* (010) marcasite-type ruthenium diantimonide surface, 6.7 Å thick film: DFT (r2SCAN) work function 4.85 eV
* (10-10) NiAs-type chromium monoantimonide surface (P63/mmc, hexagonal), 10.4 Å thick film: DFT (PBE) mean distance to the nearest neighbour 2.725 Å, distance between the film's outermost nuclei 9.294 Å, shortest distance between two atoms 2.715 Å
* ordered BiSbS1.5Te1.5 (Cm, monoclinic), ultrathin sheet, N = 2 layers: r2SCAN+rVV10 (remark: doubtful) electron affinity 4.67 eV
* K2TaNbO6 (P4/mmm): DFT (PBEsol) lattice constant a 3.988 Å, lattice constant c 7.976 Å
* (100) NbW2Si6 surface (C2/m, monoclinic), 4.0 Å thick film: DFT (PBE) work function 4.66 eV
* (100) AgCu2Sn surface (Pmn21, orthorhombic), 4.4 Å thick film: DFT (PBEsol) work function 4.63 eV
* (11-20) InAlNSb surface (P3m1, trigonal), 5.8 Å thick film: DFT (LDA) (remark: doubtful) work function 4.94 eV
* ferroelectric LiNbO3 (R3c), neutral Nb vacancy, 40-atom cell: hybrid DFT (HSE06) calculated widest gap near the Fermi level 1.344 eV, calculated gap between filled and empty levels 0.177 eV, net spin moment of the cell 5 μB, largest spin moment on one atom 0.901 μB; vs measured: undoped LiNbO3 (R3c): band gap = 4.0 eV (approximate)
* Lu2SO2 (Ima2): DFT (PBEsol) transverse speed of sound in a polycrystal 2.533 km/s, elastic Debye temperature 334.5 K
* CuAl7 (Cmmm, orthorhombic), neutral Vac_Al (next to 11 Al and 1 Cu), 32-site supercell: DFT (PBE) mean outward shift of the defect site's first shell of neighbours -0.064 Å, largest shift of a host atom 0.120 Å
* 1T-NiTe2 (P-3m1), (11-20) surface, 7.7 Å film: DFT (PBE) density of states within about 0.2 eV of the Fermi level 0.633 states/eV per atom
* aluminium nitride (AlN), ultrathin sheet: DFT (r2SCAN) calculated widest gap near the Fermi level 3.437 eV, calculated gap between filled and empty levels 3.437 eV
* HfSnS2Se2 (Cm, monoclinic), ultrathin sheet, number of layers: 1: PBE+D3(BJ) energy of formation -0.84 eV/atom
* (110) Ta2TiC3 surface (I4/mmm, tetragonal), 8.8 Å thick film: DFT (LDA) (remark: doubtful: it includes the strain energy of another functional's geometry) surface energy 1.93 J/m2
* CdHgSTe (P3m1), (11-20) surface, 8.7 Å film: DFT (PBEsol) electron affinity 4.15 eV
* ordered Sn0.5Ge0.5SSe (Pm, monoclinic), ultrathin sheet, N = 4 layers: PBE+D3(BJ) (remark: doubtful) work function 5.35 eV
* tin(IV) nitride (Sn3N4) (P31c, trigonal), Ga_Sn (site 1 of 2), 1-in-12 replacement: DFT (r2SCAN) (remark: doubtful) net spin moment of the cell 1 μB
* Fe3Co2Ni (P-3m1, trigonal), Li_Ni, 1-in-6 replacement: PET-OMat-S (machine-learned potential) substitution energy 0.31 eV
* RuNiSnSi (Pmn21, orthorhombic): DFT (r2SCAN) energy of formation -0.33 eV/atom
* Pt2Ge (I4/mmm, tetragonal): DFT (PBE) density of states within about 0.4 eV of the Fermi level 0.284 states/eV per atom
* platinum(IV) sulfide (PtS2) (P-3m1, trigonal), ultrathin sheet, N = 2 layers: PBE+D3(BJ) (remark: doubtful) mean electron mass 0.36 m_e
* ferroelectric lithium metatantalate: DFT (PBEsol) volume 10.5 Å³/atom; vs measured: volume = 10.57 Å³/atom (293 K, diffraction)
* CaNiZnP2 (I-4m2), (100) surface, 3.9 Å film: DFT (PBEsol) density of states within about 0.2 eV of the Fermi level 0.695 states/eV per atom
* (10-10) delta′-niobium mononitride surface, 7.7 Å thick film: DFT (PBE) (remark: doubtful: it includes the strain energy of another functional's geometry) surface energy 2.12 J/m2
* Cd3S2Se (P3m1, trigonal): DFT (PBE) lattice constant a 4.249 Å, lattice constant c 20.79 Å
* TiSi (Cmmm), Ge substituting for Si, 25% Ge: DFT (r2SCAN) density of states within about 0.4 eV of the Fermi level 0.567 states/eV per atom
* InTe (I4/mcm), (101) surface, 8.1 Å film: DFT (PBEsol) surface energy 0.43 J/m2
* CsCl-type LiAg (Pm-3m): DFT (PBEsol) (remark: doubtful) density of states within about 0.4 eV of the Fermi level 0.269 states/eV per atom
* ordered Mg0.5Zn0.5GeO3 (C2/c, monoclinic): PBE+D3 (remark: doubtful) hole mass (harmonic mean over directions) 2.547 m_e
* (0001) C40 tantalum disilicide surface (P6222, hexagonal), 10.9 Å thick film: DFT (LDA) work function 4.41 eV; vs measured: TaSi2 (P6222): work function = 4.71 eV (298 K)
* (001) PdAu surface (P2/m, monoclinic), 4.6 Å thick film: DFT (PBEsol) surface energy 1.37 J/m2
* (11-20) wurtzite magnesia surface (P63mc, hexagonal), 13.2 Å thick film: DFT (LDA) ionization energy 6.00 eV; vs measured: MgO (Fm-3m): ionisation energy = 6.7 eV (MIES)